MnCuAs (#25) was studied in PBEsol, where its crystallographic density Dx equals 7.839 g/cm^3, its average distance from each atom to its closest neighbor equals 2.442 angstrom, its lattice constant a equals 3.625 angstrom, its lattice parameter b equals 3.742 angstrom, its c-axis lattice parameter equals 6.041 angstrom and its Cu-site bond distance averaged over the first neighbor shell equals 2.600 angstrom.
marcasite-type FeP2 (Pnnm) was studied in PBEsol (remark: doubtful), where its harmonic mean of the directional hole effective masses equals 3.224 m₀.
CaMnO2 (C2/m) was studied in PBE, where its lattice constant a equals 5.706 angstrom, its lattice parameter b equals 3.302 angstrom, its c-axis lattice parameter equals 5.636 angstrom, its crystallographic density Dx equals 4.227 g/cm^3, its average distance from each atom to its closest neighbor equals 2.294 angstrom and its angle between the a and c axes of the conventional cell equals 110.0 deg.
Li2BiNbSe6 (P4/m) was studied in CHGNet 0.3.0 (machine-learned potential), where its V/N equals 27.1 Å³ per atom.
Cs4BiTaCl12 (#166) was studied in WC, where its harmonic mean of the directional hole effective masses equals 3.407 m₀.
Within SevenNet-l3i5 (machine-learned potential), GaAs (#194) (8 GPa) is found to have a V/N of 18.0 Å³ per atom. As measured, GaAs (F-43m) at ambient pressure has a volume of 22.59 Å³/atom (diffraction).
Within PBE, MgZn5S6 (#8) (uniaxially strained by +1% along [001]) is found to have an elastic strain energy of 0.396 meV atom⁻¹ and a uniaxial stress (tension positive) of 0.710 GPa.
Within r2SCAN, Bi2TiAlO6 (#225) (remark: doubtful) is found to have a DOS near EF (about ±0.2 eV) of 0.338 states/eV per atom.
ZrSSe (#10) (keeping the SnSSe lattice) was studied in HSE06, where its theoretical minimum direct band gap equals 1.420 eV.
BaCaTi2O6 (#121) was studied in PBEsol, where its lattice constant a equals 5.506 angstrom, its c-axis lattice parameter equals 7.887 angstrom, its crystallographic density Dx equals 5.127 g/cm^3 and its average distance from each atom to its closest neighbor equals 2.094 angstrom.
Within PBEsol, BaPbHf2O6 (Cm) (remark: doubtful: it relaxed to a cell whose proportions differ from the given one's by over 8%) is found to have an enthalpy of formation of -2.99 eV/atom.
Within PBE, Be5Fe2Al4 (#12) (biaxially strained by -2.4% in the (001) plane) (remark: doubtful) is found to have an elastic strain energy of 13.39 meV atom⁻¹.